Computed values

| crystal | symmetry | system | method | remark | calculated band gap [eV] | experiment |
|---|---|---|---|---|---|---|
| Sn3Se2S4 | P-1, No. 2 | - | PBE+D3(BJ) | - | 0.85 | - |
| monoclinic ZrO2 (100) surface | P2_1/c, No. 14 | 15.2-Å-thick slab | PBE0@PBE | - | 6.08 | bulk ZrO2 (P21/c): band gap 5.5 eV |
| 2H-AlP (10-10) surface | - | 6.7-Å-thick slab | HSE06@PBE | - | 2.54 | bulk AlP (phase not stated): band gap 2.45 eV (approximate) |
| TiNbS4 | P-1 | - | r²SCAN+rVV10 | - | 0.00 | - |
| Ga2NAs | P3m1 | (11-20) surface, 5.4 Å film | PBE | - | 0.50 | - |
| 3C-SiC (110) surface | - | 7.7 Å film with H-terminated surfaces | PBE0@PBE | - | 3.68 | bulk SiC (β (cubic, 3C), F-43m): band gap 2.3 eV |
| Pb12S10TeSe | C2/m, No. 12 | - | PBEsol | - | 0.31 | - |
| InGa2N3 | Cm | (010) surface, 10.0 Å film | HSE06@PBE | - | 1.70 | - |
| Sn2Nb | Fddd, No. 70 | - | PBE | - | 0.00 | band gap 0 eV (a metal, no gap) |
| ScYLa2O6 (010) surface | Cm, No. 8 | 7.5-Å-thick slab | r²SCAN+D3(BJ)+SOC | - | 3.47 | - |
| Pb2SSe (110) surface | P4/mmm, No. 123 | 12.0-Å-thick slab | r2SCAN | - | 1.34 | bulk PbS0.5Se0.5 (alloy, Fm-3m): band gap 0.33 eV (300 K) |
| Sn2SiGeO8 | Cmmm | - | r²SCANh | - | 3.09 | - |
| PtTiSi2 | - | (010)-oriented slab, ≈9-Å-thick layer with the outermost Si substituted by Ge, indices in the ordered crystal's lattice basis | PBEsol | - | 0.00 | - |
| GeSiO4 (010) surface | Cmmm, No. 65 | 6.1-Å-thick slab | PBE0@PBE | - | 5.15 | - |
| Sn3TiMg2O10 | Cm, No. 8 | - | PBE | - | 2.89 | - |
| In2NP | R3m | (11-20) surface, 3.8 Å film | r2SCAN | - | 1.78 | - |
| Al2In2P3As | Pmm2, No. 25 | - | GW (G0W0 from PBE) | - | 1.82 | - |
| Fe2SSe | P2_1/m, No. 11 | ultrathin sheet, 3L | rVV10 | doubtful | 0.00 | - |
| IrTiSi2 | - | (100)-oriented slab, ≈8-Å-thick layer with the outermost Ir substituted by Co, indices in the ordered crystal's lattice basis | PBE | - | 0.00 | - |
| Al3ScO6 | R3, No. 146 | - | PBE | - | 5.16 | - |
| rhombohedral NbLiO3 (11-20) surface | R3c, No. 161 | 7.8-Å-thick slab | HSE06@PBE | - | 4.92 | bulk NbLiO3 (ferroelectric, R3c): optical gap 3.78 eV (direct, optical absorption) |
| VTaO5 (010) surface | P2_1/m, No. 11 | 9.3-Å-thick slab | r²SCANh | - | 2.36 | - |
| zinc-blende InP | F-43m | (110) surface, 12.5 Å film | HSE06@PBE | - | 1.77 | bulk InP (zincblende, F-43m): band gap 1.42 eV |
| Si2N2O | Cmc21 | (110) surface, 9.4 Å film | PBE | - | 3.94 | - |